First-principles data

Crystal, Symmetry, Method, Average volume per atom [Å³ per atom], experiment
orthorhombic BaCdGa4O8, "Imm2, orthorhombic", r²SCAN, 13.7, -
trigonal MnPtSO6, "P-31c, trigonal", r2SCAN+U, 10.3, -
BaB2S4, Cc, r2SCAN+rVV10, 21.0, volume = 20.99 Å³/atom (diffraction)
Rh3S8, R-3, r²SCAN, 16.7, -
tetragonal NaTaO3, P4/mbm, r²SCAN, 11.9, NaTaO3 (Pnma): volume = 11.74 Å³/atom (diffraction)
tetragonal Pd6AlSe2, "I4mm, tetragonal", r²SCAN, 17.0, -
tetragonal ordered Mg0.5Cd0.5Te, "P-4m2, tetragonal", r²SCAN, 34.5, -
tetragonal LiBeAs, "P4/nmm, tetragonal", r2SCANh, 14.4, volume = 14.57 Å³/atom (diffraction)
triclinic BiTiNbO6, "P1, triclinic", r2SCAN+rVV10, 13.3, -
Ta2ZnGa2Al3, P-4m2, r²SCAN, 15.6, -
hexagonal Y2CTe, "P6_3/mmc, hexagonal", r²SCAN, 22.5, -
trigonal InSn2Te3, "P-3m1, trigonal", r²SCAN, 31.5, -